Calculated properties

Fe1 Ru4 Zr1 in No. 216; SevenNet-0 (machine-learned potential); E_form: 0.06 eV atom⁻¹
HgSiS in P3m1; v2-sregTM; optical transition energy (median): 2.010 eV
C6H8N2O3 in No. 15, at 6 GPa; HSE06+D3(BJ); calculated minimum direct band gap: 4.406 eV; hole eff. mass (directional harmonic avg.): 5.568 m_e
Cu in Fm-3m, +1.5% uniaxial strain along [001]; EAM (force field); V/N: 11.8 Å3/atom [measured: unstrained Cu (Fm-3m): volume 11.81 Å³/atom (diffraction)]
Cl6 Cs1 Mn1 Sc1 in No. 149, on the lattice of CsScMnBr6; HSE06+BSE; binding energy of the lowest zero-momentum exciton: 1.850 eV; photon energy of the first optically allowed exciton resonance: 3.307 eV; n(589 nm) with excitonic effects: 1.676
Ca1 Mg4 O6 Sr1 in No. 12, +0.5% biaxial strain in the (001) plane; HSE06; V/N: 11.9 Å3/atom
Hg1 S1 Se1 Zn1 in No. 10; HSE06; calculated electronic band gap: 0.00 eV
Al3 As3 In1 Sb1 in No. 156; PBEsol; E_form: -0.27 eV atom⁻¹